Computed values

Compound & Space group & expt. & Functional & G [GPa] & Elastic modulus [GPa] \\
\hline
RbSnBi & P63mc & - & r²SCAN & 12 & 31 \\
tantalum dioxybromide & Im$\bar{3}$, No. 204 & - & r²SCAN & 19 & 52 \\
Sb2Te3 & Pnma & Sb2Te3 (R-3m): shear modulus 18 GPa (polycrystal, 300 K, resonant ultrasound), Young's modulus 45 GPa (polycrystal, 300 K, resonant ultrasound) & r2SCAN+rVV10 & 10 & 28 \\
Ga$_{2}$ZnIr$_{4}$Ge$_{3}$ & P2$_{1}$2$_{1}$2, No. 18 & - & r²SCAN & 84 & 219 \\
Pr2MgSn4 & Pnma & - & GGA-PBEsol & 28 & 72 \\
cobalt monoboride & F$\bar{4}$3m, No. 216 & - & r2SCAN+rVV10 & 7 & 19 \\
OsRe$_{2}$C & P6$_{3}$/mmc, No. 194 & - & GGA-PBEsol & 223 & 567 \\
PaLiO$_{3}$ & R$\bar{3}$c, No. 167 & - & r²SCAN & 59 & 154 \\
Sn$_{2}$CdGeSe$_{4}$ & R3m, No. 160 & - & r²SCAN & 16 & 42 \\
Pt$_{2}$GeO$_{6}$ & Pnnm, No. 58 & - & r²SCAN & 117 & 301 \\
Sr3WO6 & Pnma & - & r2SCAN+U & 54 & 137 \\
Zr6BeAl3C8 & Pm & - & r2SCAN+rVV10 & 163 & 390 \\